First-principles data

According to hybrid DFT (HSE06), ScInAl2O6 (Cm) has a computed E_gap of 5.2 eV.
According to r2SCAN+rVV10, Na2HPO4 (P21) (+1% uniaxial strain along [010], other dimensions held) has a computed E_gap of 5.6 eV.
At the DFT (PBEsol) level, the titanium bismuth aluminum oxide Ti2BiAlO6 (P4/mmm, #123) (at 5 GPa) shows a volume per atom of 11 A^3/atom.
At the DFT (r2SCAN) level, CsCl-type ZrCu (ε_biax = +2% in the (111) plane, all other strains zero) (remark: doubtful: the average over energy may be far from the value at the Fermi level itself, and can even change the other way) shows a density of states within about 0.2 eV of the Fermi energy of 1.425 states/eV per atom.
According to vdW-DF-cx, the Ni-Cu-Al compound NiCu2Al (R-3m, #166) ([0001] axis strained uniaxially by +0.75%) has a computed E_gap of 0.0 eV.
According to LDA (VWN), the titanium tin telluride TiSnTe4 (P2/m, #10) ([010] axis strained uniaxially by +1%) has a computed E_gap of 0.0 eV.
At the DFT (PBEsol) level, Mo2HfCN2 (I4/mmm) shows a volume per atom of 11 A^3/atom.
At the DFT (PBE) level, WRuIr2O8 (Pmmm) shows a density of states within about 0.4 eV of the Fermi energy of 0.473 states/eV per atom.
At the GFN1-xTB (tight binding) level, the tin zirconium tungsten selenide SnZr2WSe8 (P3m1, #156) (remark: doubtful: it relaxed to a cell whose proportions differ from the given one's by over 8%) shows a lowest ω_opt(Γ) (< 0 if imaginary) of -40.42 1/cm.
At the DFT (PBEsol) level, the strontium titanium oxide SrTiO3 (Imma, #74) ([100] axis strained uniaxially by -1%) shows a volume per atom of 12 A^3/atom. When unstrained SrTiO3 (Pm-3m) is measured, the volume is 11.85 Å³/atom (diffraction).
According to MACE-MPA-0 (machine-learned potential), the Ti-Mo-Cu compound TiMoCu2 (P4mm, #99) has a volume per atom of 14 A^3/atom.
According to PW91, MoAl2 (I41/amd) (at 6 GPa) (remark: doubtful: the average over energy may be far from the value at the Fermi level itself, and can even change the other way) has a density of states within about 0.4 eV of the Fermi energy of 0.754 states/eV per atom.